Calculated properties

Calculations on Al3P2Sb (space group I-4m2) with PBE+D3 yield a volume of 23.3 Å3/atom.
With PBEsol, we obtain for cubic BP a calculated band gap of 1.11 eV. Measurements on it find a band gap of 2.0 eV (298 K).
With PBEsol, we obtain for rock-salt ScSb (space group Fm-3m) a bulk modulus B of 72 GPa. In the lab, ScSb (Fm-3m) shows a bulk modulus of 58 GPa (powder, synchrotron X-ray diffraction under pressure).
With PBEsol, we obtain for NiCu2In (space group F-43m) a volume of 13.2 Å3/atom.
Calculations on antifluorite Li2Te (space group Fm-3m) with PBEsol yield a volume of 22.3 Å3/atom. In the lab, it shows a volume of 22.93 Å³/atom (diffraction).
With r²SCAN, we obtain for MoSi2C3 (space group P3m1) an electronic density of states near the Fermi level (within about 0.2 eV) of 0.218 states/eV per atom, a direction-averaged ωp of 2.476 eV, an ab-plane unscreened plasma frequency of 2.903 eV, a Drude plasma energy ħω_p along the c axis of 1.240 eV, an orientationally averaged ρλ figure of merit of 29.79 10⁻¹⁶ Ω m² and a product of resistivity and electron mean free path in the ab plane of 21.61 10⁻¹⁶ Ω m².
Calculations on rock-salt MgSe (space group Fm-3m) with LDA (remark: without LO-TO splitting) yield an ω_max(Γ) of 197 1/cm.
Calculations on RbKCl2 (space group P4/mmm) with PBEsol yield a GH of 9.08 GPa, an E_VRH of 23.24 GPa, a highest zone-center phonon frequency of the computed cell of 144.0 1/cm, a mixing energy relative to KCl and RbCl in the Fm-3m structure of 8.232 meV per atom, a ν_VRH of 0.280 and a speed of sound (longitudinal, polycrystalline) of 3.470 km s⁻¹. Experiment gives K0.5Rb0.5Cl (alloy, rock salt, Fm-3m) a shear modulus of 8.34 GPa (300 K, Hill average from single-crystal constants, resonance), a Poisson's ratio of 0.288 (300 K, Hill average from single-crystal constants, resonance) and a longitudinal speed of sound of 3.393 km/s (300 K, Hill average from single-crystal constants, resonance).